Calculations on TiMo3N4 (P-3m1) with r2SCAN yield a formation enthalpy of -0.8 eV/atom.
Calculations on Nd4CuMn3P3O4Te (P4/nmm) with HSE06 (remark: 4f levels left out) yield a theoretical band gap Eg of 1.1 eV.
With r2SCAN+rVV10, we obtain for Ti2RuO7 (P21/c) a crystallographic density Dx of 4.81 g/cm³, a ΔE vs. competing phases of 95 meV per atom and a cohesive energy of 5.96 eV/atom.
With r2SCAN, we obtain for AgNOF4 (P2_1/c) a formation enthalpy of -0.9 eV/atom.
With r2SCAN, we obtain for HfMnGe (Pnma) a B0 of 129 GPa.
With r2SCAN+U, we obtain for dilithium cuprate (Immm) a volume of 10 Å^3/atom. Experiment gives it a volume of 9.85 Å³/atom (diffraction).
Calculations on Y3CuO5 (P1) with r2SCAN yield a formation enthalpy of -3.2 eV/atom.
Calculations on ScAlZrSe5 (Pm) with r2SCAN+rVV10 yield a net magnetic moment μ of 0.0 μB/atom.
Calculations on the CaNiPd2 (112) surface (P4/mmm) with PBEsol yield a specific surface energy of 1.0 J/m².
With r2SCAN, we obtain for AgPbSnSbTe4 (Pmmm) a crystallographic density Dx of 7.17 g/cm³, a ΔE vs. competing phases of 76 meV per atom, a cohesive energy of 2.75 eV/atom and a Fermi-level density of states of 0.20 per eV per atom.
With HSE06, we obtain for Al4GeO8 (P2_1/c) a net magnetic moment μ of 0.0 μB/atom.
With derived from the RPA on the volume (on r2SCAN's orbitals), we obtain for BaYAuSe3 (P2_1/m) a mass density ρ within the random phase approximation (RPA) of 6.67 g/cm³.
With r2SCAN, we obtain for BaIr2O5 (P-1) a volume of 13 Å^3/atom.
Calculations on the antiperovskite rubidium auride oxide (310) surface (Pm-3m) with r2SCAN yield a specific surface energy of 0.2 J/m².
With r2SCAN+U, we obtain for LuCuO3 (P-1) a crystallographic density Dx of 8.03 g/cm³.
Calculations on barium trimolybdate (P2_1/c) with HSE06 yield a theoretical direct band gap of 3.91 eV, a crystallographic density Dx of 4.88 g/cm³ and a ΔE vs. competing phases of 18 meV per atom.
With r2SCAN, we obtain for Co2Be (I4/mcm) an elastic shear modulus of 102 GPa and a tensile modulus of 260 GPa.
With r2SCAN, we obtain for Sr3Al5P (Cmcm) a formation enthalpy of -0.5 eV/atom.
Calculations on Ca6HgO8 (Fm-3m) with HSE06 yield a theoretical direct band gap of 1.85 eV.
With r2SCAN, we obtain for PdTiF6 (Fm-3m) a maximum local magnetic moment of 1.46 μ_B, a magnetic polarization J of 0.00 T and an energy of the lowest non-ferromagnetic order relative to the ferromagnetic state of -18 meV per magnetic atom.
Calculations on iron trifluoride (I4_1/amd) with r2SCAN+U yield a net magnetization after relaxing the spin orientations of 0.00 T and a net magnetisation per magnetic atom with non-collinear spins allowed of 0.00 μ_B.
Calculations on Ti6MnGe (P2_1/m) with r2SCAN yield a net magnetic moment μ of 0.0 μB/atom.
With HSE06, we obtain for Cu2BeO3 (I-4m2) a volume of 9 Å^3/atom.
Calculations on ZrMo2O6 (Pnnm) with r2SCAN yield a crystallographic density Dx of 6.15 g/cm³, a ΔE vs. competing phases of 98 meV per atom and a cohesive energy of 6.33 eV/atom.